Simulation summary

PBEsol predicts that Ba$_2$HgGa$_2$O$_6$ in R$\bar{3}$m, no. 166 has an effective mass of electrons of 0.21 m₀.
PBEsol predicts that Pb$_2$ZrSnO$_6$ in P4mm, no. 99 (-0.5% biaxial strain in the (110) plane) has a lattice parameter a of 4.119 Å, a length of lattice vector c of 8.252 Å, a ρ of 8.545 g/cm³, a nearest-neighbor distance averaged over all atoms of 2.139 Å, a shortest Pb–neighbor distance in the first coordination shell of 2.543 Å and a longest Pb bond length in the first coordination shell of 2.580 Å.
PBEsol predicts that VO2 in I4/mmm (spins ferromagnetic) has a density of electronic states g(E) within roughly 0.4 eV on either side of the Fermi level of 0.480 states/eV per atom, a spin polarisation in the vicinity of the Fermi level of 52.44 % and a maximum local spin moment of 0.709 μ_B.
GW (G0W0 from PBE) gives cubic strontium titanate in Pm$\bar{3}$m, no. 221 a calculated minimum direct band gap of 3.766 eV. In experiments on it, the smallest direct gap is 3.77 eV (cubic perovskite, single crystal, 300 K, spectroscopic ellipsometry).
HSE06@PBE gives BaSrZr2O6 in Pmm2 (-1% uniaxial strain along [100]) a calculated minimum direct band gap of 5.497 eV.
GW (G0W0 from PBE) gives In$_3$AlGa$_2$P$_6$ in P31m, no. 157 a calculated minimum direct band gap of 1.745 eV.
revPBE gives a 2D slab of TiSTe (+0.75% uniaxial strain in its plane, at right angles to a shortest lattice vector) a density of electronic states g(E) within roughly 0.2 eV on either side of the Fermi level of 0.301 states/eV per atom, an energy relative to the unstrained structure of 0.319 meV/atom and a uniaxial stress as force per unit width (positive for tension) of 0.409 N/m.
PBEsol predicts that strontium chromate in I4$_1$/amd, no. 141 (remark: doubtful) has a hole effective mass m$_h$* harmonically averaged over directions of 5.095 m₀.
r2SCAN gives cubic perovskite AlBiO$_3$ (remark: doubtful) a hole effective mass m$_h$* harmonically averaged over directions of 1.210 m₀.
PBEsol predicts that a 2D slab of Sc$_2$Se$_2$Te (+3.6% biaxial strain in its plane) has an effective mass of electrons of 0.93 m₀.
PBE predicts that TaNbMo$_2$Ir$_4$Si$_4$ in Pm, no. 6 (-2.4% biaxial strain in the (001) plane) has a net magnetization of 0.06 μB per atom.
r2SCAN predicts that Sn2SiS4 in P21/c (+4.5% uniaxial strain along [010]) has a hole effective mass m$_h$* harmonically averaged over directions of 2.151 m₀.